Calculated properties

| Formula | Symmetry | Case | Method | Result | expt. |
|---|---|---|---|---|---|
| SrZrO₃ | Amm2, no. 38 | - | DFT (PBE) | cell volume per atom 14.5 A^3/atom | SrZrO3 (Pnma): volume = 13.79 Å³/atom (diffraction) |
| BaSr₂TiMoO₈ | R3m, no. 160 | - | hybrid DFT (HSE06) | calculated minimum vertical band gap 4.262 eV | - |
| Co₃Cu₃Cd₂N₂ | P4̄m2, no. 115 | - | HSE03 | calculated electronic band gap 0.00 eV | - |
| CdHgS₂ | P3m1, no. 156 | - | PET-MAD-S 1.6 (machine-learned potential) | cell volume per atom 25.8 A^3/atom | - |
| CdHgZn₂S₄ | P3m1, no. 156 | at 6 GPa | DFT (PBE) | cell volume per atom 21.3 A^3/atom | - |
| GeSi₃O₈ | C2, no. 5 | - | HSE06@PBE | calculated electronic band gap 6.83 eV | - |
| TiWTe₈ | P422, no. 89 | - | WC | ΔH_f -0.17 eV per atom | - |
| LiZn₂ | P6/mmm, no. 191 | - | revPBE | cell volume per atom 15.6 A^3/atom | - |
| SnGeSe₂ | Pmc2₁, no. 26 | ε_biax = +1.5% in the (001) plane | DFT-LDA | calculated electronic band gap 0.63 eV | - |
| In2GaYN4 | Pm | +2% uniaxial strain along [001] | DFT (PBEsol) | strain energy E_s 2.528 meV per atom; stress along the uniaxial loading direction (positive for tension) 2.850 GPa | - |
| Ga3AlN2P2 | Cmm2 | +1.2% biaxial strain in the (001) plane | DFT (PBEsol) | largest N–ligand distance in the first coordination shell 2.061 angstrom; strain perpendicular to the (001) plane -1.279 % | - |
| CuAlTi₂O₆ | R3, no. 146 | -2% uniaxial strain parallel to [11̄00] | hybrid DFT (HSE06) | calculated minimum vertical band gap 2.183 eV | - |
| TlGaSeTe | P-6m2 | -2.25% uniaxial strain along [1-100], other dimensions held | DFT (r2SCAN) | calculated electronic band gap 0.00 eV | - |
| Pb₂SbTaO₆ | Amm2, no. 38 | - | DFT (PBEsol) | m_e* 0.62 m_e | - |
| ZrTi2V2N5 | Immm | -0.5% biaxial strain in the (001) plane | DFT (PBE) | lattice parameter a 3.016 angstrom; lattice constant b 4.284 angstrom; unit-cell parameter c 15.10 angstrom; theoretical density 6.108 g/cm³; mean nearest-neighbor separation 2.090 angstrom; d_min(Ti–first shell) 2.076 angstrom | - |
| Sb₂TaOsO₈ | I4̄, no. 82 | - | DFT (PBE) | cell volume per atom 13.0 A^3/atom | - |
| Nb₂Mo₂SSe₇ | P3m1, no. 156 | -0.8% uniaxial strain parallel to [11̄00] | PBE+D3(BJ) | cell volume per atom 20.0 A^3/atom | - |
| HfZrTi₂O₈ | P422, no. 89 | -1.5% uniaxial strain parallel to [110] | MACE-MPA-0 (machine-learned potential) | strain energy E_s 0.972 meV per atom; stress along the uniaxial loading direction (positive for tension) -1.949 GPa | - |
| PtPdGeSi | Pmc21 | - | DFT (PBE) | cell volume per atom 16.0 A^3/atom | - |
| NiAl₃ | R3̄m, no. 166 | - | LDA (VWN) | electronic density of states near the Fermi level (within about 0.2 eV) 0.287 states/eV per atom; mean Fermi velocity ⟨v_F⟩ 7.219 10⁵ m/s | - |
| HfTi3NbN5 | R3m | -1% biaxial strain in the (0001) plane | SevenNet-0 (machine-learned potential) | cell volume per atom 10.3 A^3/atom | - |
| Na₂H₂SbCl | Pm, no. 6 | at 3 GPa | DFT (PBE) | m_e* 0.13 m_e | - |
| Li₃CuF₆ | Pna2₁, no. 33 | - | hybrid DFT (HSE06) | calculated electronic band gap 3.73 eV | - |
| hexagonal BN | - | +3% [11̄00] uniaxial strain, lateral dimensions fixed | HSE06@PBE | calculated electronic band gap 4.64 eV | unstrained BN (hexagonal, P63/mmc): band gap = 6.4 eV (approximate) |